compound & symmetry & theory & theoretical minimum vertical band gap [eV] & experimental value \\
\hline
ordered GaP$_{0.5}$As$_{0.5}$ & R3m & r²SCAN & 1.171 & GaP0.5As0.5 (alloy, F-43m): smallest direct gap = 2.04 eV (polycrystal, 1e+17 carriers per cm³, 300 K, electroreflectance) \\
stannic oxide & P6$_2$22 & GGA-PBE & 1.854 & SnO2 (P42/mnm): band gap = 3.6 eV (300 K, optical) \\